First-principles data

[DFT-LDA] monoclinic CoPAs₂Cl₂ (C2), freestanding sheet, 1 layer: largest local spin magnetic moment μ_spin = 1.436 μB
[r2SCAN+D4] 4H-CdI2 (P63mc), S substituting for I (site 1 of 2), 1 in 16: largest local spin magnetic moment μ_spin = 0.394 μB
[vdW-DF-cx] Ni₂SiO₄ spinel: largest local spin magnetic moment μ_spin = 1.551 μB; vs measured: Ni2SiO4 (Pnma): ordered moment = 2.08 μB (for Ni, the larger of two sites' moments, at 2 K, by neutron diffraction, on a powder)
[PW91] orthorhombic BaCoMnGe₂(010) (Fdd2), 5.3 Å film: largest local spin magnetic moment μ_spin = 3.512 μB
[GGA-PBEsol] GeCrTe₃, freestanding sheet: largest local spin magnetic moment μ_spin = 2.796 μB
[r²SCAN] rhombohedral NaFeO₂ (R-3m): largest local spin magnetic moment μ_spin = 3.858 μB; vs measured: NaFeO2 (β, Pna21): ordered moment = 4.2 μB (for Fe, 290 K)
[rSCAN] VCr2O6 (P42/mnm), (001) surface, 17.1 Å film: largest local spin magnetic moment μ_spin = 2.435 μB
[DFT-LDA] orthorhombic CrSBr (Pmmn), freestanding sheet, 2 layers: largest local spin magnetic moment μ_spin = 3.206 μB
[r²SCAN] orthorhombic Na₂MnCl₄(010) (Pbam), 17.6 Å film: largest local spin magnetic moment μ_spin = 4.395 μB
[mBJ] Mg5Se2Te3 (C2/m), neutral Te vacancy (site 2 of 2), 40-atom cell: largest local spin magnetic moment μ_spin = 0.000 μB
[GGA-PBE] HfTi3O8 (P2/m), V substituting for Ti (site 1 of 2), 1 in 6: largest local spin magnetic moment μ_spin = 1.074 μB
[GGA-PBE] rhombohedral KNiP₃O₉ (R3): largest local spin magnetic moment μ_spin = 1.654 μB
[GGA-PBEsol] cubic GdN(110) (Fm-3m), 5.2 Å film: largest local spin magnetic moment μ_spin = 6.856 μB
[GGA-PBE] rhombohedral MgZn₄O₅ (R-3m), neutral Mg vacancy, 40-atom cell: largest local spin magnetic moment μ_spin = 0.125 μB
[GGA-PBEsol] tetragonal Ba₂HfZrO₆ (P4/mmm), N substitutional on O (next to 2 Hf), 1 in 18: largest local spin magnetic moment μ_spin = 0.466 μB
[GGA-PBEsol] monoclinic LiH₂N (C2), C substitutional on N, 1 in 8 (remark: doubtful): largest local spin magnetic moment μ_spin = 0.394 μB